First-principles data

Formula, Symmetry, System, Theory, Formation energy [eV/atom], experiment
Ni2Sc3Si3, Cmcm, -, r2SCAN+rVV10, -0.91, -
HfBa2O4, Pbam, -, r2SCAN, -3.28, -
HfTi4N4, I4/m, -, r2SCAN, -1.78, -
Pb2CuB2O6, P21/c, -, r2SCAN, -1.82, -
ZrMgN2, R-3m, -, HSE06, -1.48, -
WSc2C2, C2/c, -, PBEsol, -0.54, -
CuHo2Sb4, P-4m2, -, r2SCAN+rVV10, -0.79, -
CaF2-type Al2Pt, -, -, r2SCAN, -0.97, "formation enthalpy = -252 kJ/mol, or -0.8706 eV/atom (quoted from the de Boer and Pretorius compilations)"
TiZnF6, R-3, -, r2SCAN0, -3.42, -
Re6CsSe8I3, P21/c, -, r2SCAN+rVV10, -0.61, -
bunsenite (NiO), -, -, r2SCAN+U, -1.23, formation enthalpy = -239.7 kJ/mol (298.15 K)
inverse spinel Fe2MgO4, Imma, -, r2SCAN+U+rVV10, -2.11, "Fe2MgO4 (α, cubic, Fd-3m): formation enthalpy = -1428 kJ/mol, or -2.114 eV/atom"
AgVS2O8, C2/m, -, r2SCAN+U, -1.63, -
MoScO4, P-1, -, PBE0, -2.65, -
Sn2Te3, R-3m, -, r2SCAN+rVV10, -0.24, -
AlMnMgO4, Imma, -, r2SCAN, -2.77, -
LiCuSb, F-43m, -, r2SCAN, -0.35, -
triclinic V2NiO6, -, -, HSE06, -2.19, -
AlGa14CuO24, P1, -, r2SCAN, -2.06, -
GaZr63, Im-3m, NM calculation, r2SCAN, 0.09, -
SnCs2As2Se6, P-3, -, vdW-DF3-opt2, -0.57, -
Ga8O18B4, Cm, -, HSE06, -2.13, -
SnAlCa2Si2O9F, P1, -, r2SCAN, -3.06, -
TiGeO4, Cmmm, -, r2SCAN, -2.56, -
SnHgCuAgS4, I-4, -, r2SCAN, -0.35, -
GaNiLi3, R3m, -, r2SCAN, -0.19, -
Bi10Te3, R-3m, -, r2SCAN, -0.10, -
Ti3P-type Ta3Si, -, -, PBEsol, -0.47, formation enthalpy = -36.9 kcal/mol (298 K)
AcH3, Fm-3m, -, optB86b-vdW, -0.63, -
Ti2Rh3Cu, P-3m1, -, r2SCAN, -0.72, -
InCa, Pm-3m, -, r2SCAN, -0.58, -
Ir16Ga48Cl, Fmmm, no spin, r2SCAN, -0.37, -